{"compound": "Hf4RhGa", "space_group": "P4/mmm", "method": "TPSS", "volume per atom [Å³ per atom]": 19.0}
{"compound": "TaNi2Ga", "space_group": "Fm-3m", "method": "HSE06", "volume per atom [Å³ per atom]": 13.0, "lab value": "volume = 13.05 Å³/atom (diffraction)"}
{"compound": "InGaS2", "space_group": "C2/c", "method": "LDA", "volume per atom [Å³ per atom]": 22.1}
{"compound": "NaRb2TlI6", "space_group": "R-3", "method": "vdW-DF3-opt1", "volume per atom [Å³ per atom]": 41.4}
{"compound": "NiBi2", "space_group": "C2/m", "method": "r2SCAN+rVV10", "volume per atom [Å³ per atom]": 23.4}
{"compound": "HgSc4Sb4S", "space_group": "R3m", "method": "PBEsol", "volume per atom [Å³ per atom]": 32.7}
{"compound": "Mo2Ag2Cu", "space_group": "I4mm", "method": "r²SCAN", "volume per atom [Å³ per atom]": 15.2}
{"compound": "CuGe2P3", "space_group": "Imm2", "method": "PBEsol", "volume per atom [Å³ per atom]": 19.0}